Calculations on scandium indium aluminum nitride (Sc2InAl2N5) [No. 166] with PET-MAD-S 1.6 (machine-learned potential) yield a heat of formation of -1.39 eV per atom.
Calculations on calcium zirconium nitride (CaZrN2) [No. 166] with PBEsol yield an atomic volume of 13.0 Å3/atom.
Calculations on calcium magnesium bismuth chloride (CaMgBiCl) [No. 166] with HSE06+D3 yield a computed band gap Eg of 1.94 eV.
Calculations on potassium lithium copper bromide (KLiCu2Br4) [No. 23] with PBEsol yield a computed lowest direct bandgap of 2.752 eV.
Calculations on barium antimonide (BaSb) [No. 189] with M05-2X yield a computed band gap Eg of 2.84 eV.
Calculations on manganese nickel oxide (MnNiO2) [No. 65] (at 4 GPa) with r2SCAN yield a net spin moment of 1.22 μB per atom.
Calculations on copper hafnium phosphide (Cu2HfP2) [No. 164] (at 2 GPa) with r2SCAN yield a length of lattice vector a of 3.765 angstrom, a lattice constant c of 6.105 angstrom, a crystallographic density Dx of 8.145 g/cm³, an average nearest-neighbor distance of 2.360 angstrom, a smallest first-neighbour distance of copper of 2.288 angstrom and a maximum first-shell bond length around copper of 2.368 angstrom. As measured, Cu2HfP2 (P-3m1) at ambient pressure has a = 3.799, c = 6.16 Å (powder).
With PET-OMAD-S (machine-learned potential), we obtain for TiVMo2N2 [Imm2] (remark: without LO-TO splitting) a maximum zone-center phonon frequency (no LO-TO splitting) of 667 cm^-1.